First-principles data

With GGA-PBEsol, we obtain for a neutral Mg-on-Zn antisite in MgZn2O3 [Immm] (30-atom cell) a calculated maximum gap around the Fermi energy of 1.913 eV and a calculated electronic gap between occupied and empty levels of 1.913 eV. When MgZn2O3 (alloy, P63mc) is measured, the band gap is 3.99 eV (film, optical transmission).

Calculations on the indium aluminum nitride InAl2N3 [Cm] with GGA-PBEsol yield a mean In–neighbor distance (4 nearest neighbors) of 2.106 Å.

Calculations on ordered Sn0.5Ge0.5O2 [Pmn2_1] with GGA-PBE yield a volume of 11.2 Å³/atom.

Calculations on the (10-10) surface of MgAl [R-3m] (14.0 Å film) with revPBE yield a calculated band gap of 0.00 eV. In experiments on bulk MgAl (phase not stated), the band gap is 0 eV (metallic, no gap).

With GGA-PBE, we obtain for the lithium vanadium fluoride LiVF4 [I4_1/a] a net spin moment of 0.33 Bohr magnetons per atom.

With HSE, we obtain for C substituting for N (next to 2 B) in a sheet of AlBN2 (1 in 16) a calculated electronic gap between occupied and empty levels of 2.600 eV and a maximum local spin moment of 0.339 μB.

Calculations on ZnGeN2(11-20) surface [R3m] (4.8-Å-thick slab) with DFT-LDA (remark: doubtful: it includes the strain energy of another functional's geometry) yield a surface energy γ of 1.64 J m⁻².

Calculations on intermetallic MgSc3Ag4 [Im-3m] with GGA-PBE yield an E_f of -0.25 eV per atom.